{"compound": "wurtzite gallium phosphide", "space_group": "P63mc", "method": "r²SCAN", "remark": "doubtful: it includes the strain energy of another functional's geometry", "enthalpy of formation [eV/atom]": -0.51, "experiment": "GaP (F-43m): formation enthalpy -100 kJ/mol (298 K, thermochemical tables)"}
{"compound": "Fe1 Ga1 La2 O6", "space_group": "R-3", "system": "on the lattice of La2FeAlO6", "method": "LDA+U", "highest spin moment of any atom [μB]": 4.315}
{"compound": "molybdenum mononitride (MoN)", "space_group": "P63/mmc", "system": "-3% uniaxial strain along [0001]", "method": "PBE", "cell length a [Å]": 2.884, "lattice constant c [Å]": 11.07, "calculated density [g/cm3]": 9.158, "mean nearest-neighbor separation [Å]": 2.152, "shortest bond length from N to its first coordination sphere [Å]": 2.139, "longest center-to-vertex distance in the N coordination polyhedron [Å]": 2.192, "experiment": "unstrained MoN (hexagonal): density 9.18 g/cm³ (theoretical density)"}
{"compound": "PbMgSeTe", "space_group": "P3m1", "system": "on the lattice of PbCdSeTe", "method": "WC", "electron effective mass m* [m_e]": 0.40}
{"compound": "germanium selenide (GeSe)", "system": "two-dimensional crystal, +3% biaxial strain in its plane", "method": "PBEsol", "remark": "without LO-TO splitting", "ω_max(Γ) [cm⁻¹]": 242}
{"compound": "Ag1 Bi1", "space_group": "Fm-3m", "method": "r²SCAN", "volume per atom [A^3/atom]": 25.7}
{"compound": "boron subphosphide (B6P)", "space_group": "R-3m", "method": "PBE+D3", "volume per atom [A^3/atom]": 8.9}
{"compound": "Mn1 O6 Se2", "space_group": "P21/c", "method": "r²SCAN", "remark": "doubtful", "hole effective mass mh* harmonically averaged over directions [m_e]": 2.899}
{"compound": "platinum silicide (PtSi)", "space_group": "Fm-3m", "method": "LDA", "DOS near EF (about ±0.2 eV) [states/eV per atom]": 0.431, "Fermi velocity averaged over the Fermi surface [10⁵ m/s]": 9.199}
{"compound": "Al2 Ga1 Lu1 O6", "space_group": "R3", "method": "PBE", "C13 [GPa]": 96.77, "C33 [GPa]": 278.5, "C44 [GPa]": 81.89, "ν (Hill average)": 0.298, "polycrystalline longitudinal sound velocity [km/s]": 6.814, "polycrystalline shear wave velocity [km/s]": 3.656}
{"compound": "NbMo3S8", "space_group": "Pmm2", "system": "+1.2% biaxial strain in the (010) plane", "method": "r²SCAN+D3(BJ)", "calculated Eg [eV]": 0.00}
{"compound": "double perovskite strontium aluminum tantalate", "method": "PBE", "ε∞ (isotropic average)": 4.340, "orientationally averaged refractive index in the long-wavelength limit": 2.083, "linear birefringence (e-ray index minus o-ray index)": 0.000, "lowest optical-branch frequency at the BZ center (negative for an imaginary mode) [cm⁻¹]": -35.53}
{"compound": "HfNBr", "space_group": "Pmmn", "method": "GW (G0W0@PBE)", "calculated Eg (direct) [eV]": 3.374}
{"compound": "Sc2O2S", "space_group": "I4/mmm", "method": "SevenNet-0 (machine-learned potential)", "remark": "without LO-TO splitting", "ω_max(Γ) [cm⁻¹]": 600}
{"compound": "BaCuRuAs2", "space_group": "I-4m2", "method": "SevenNet-l3i5 (machine-learned potential)", "elastic Debye temperature θD [K]": 222.8}
{"compound": "Li2TaNbO6", "space_group": "Amm2", "system": "+1.5% biaxial strain in the (100) plane", "method": "HSE06@PBE", "calculated Eg [eV]": 5.45}
{"compound": "Ga3 O6 Sc1", "space_group": "Cm", "system": "+2% biaxial strain in the (001) plane", "method": "r²SCAN", "remark": "doubtful", "hole effective mass mh* harmonically averaged over directions [m_e]": 2.475}
{"compound": "ordered InP0.5As0.5", "space_group": "Cm", "method": "HSE06@PBE", "calculated Eg [eV]": 0.76}
{"compound": "Al2 La3 O9 Ti1", "space_group": "P4/mmm", "system": "+2% biaxial strain in the (001) plane", "method": "PBEsol", "volume per atom [A^3/atom]": 11.5}
{"compound": "S5 Se1 Sn3", "space_group": "P3m1", "method": "PET-OMAD-S+D3(BJ) (machine-learned potential)", "enthalpy of formation [eV/atom]": -0.55}
{"compound": "gallium selenide (GaSe)", "system": "two-dimensional crystal, on the lattice of GaS", "method": "PBEsol", "ionization potential [eV]": 5.63}
{"compound": "magnesium orthosilicate (Mg2SiO4)", "space_group": "Fd-3m", "method": "SevenNet-l3i5 (machine-learned potential)", "volume per atom [A^3/atom]": 9.7, "experiment": "volume 9.36 Å³/atom (diffraction)"}
{"compound": "Ag1 Al1", "space_group": "P3m1", "method": "PET-OMat-S (machine-learned potential)", "volume per atom [A^3/atom]": 17.0, "experiment": "Ag1 Al1 (R-3m): volume 17.18 Å³/atom (diffraction)"}
{"compound": "ordered InSe0.5S0.5", "space_group": "P-1", "method": "MACE-MPA-0+D3(BJ) (machine-learned potential)", "volume per atom [A^3/atom]": 24.9}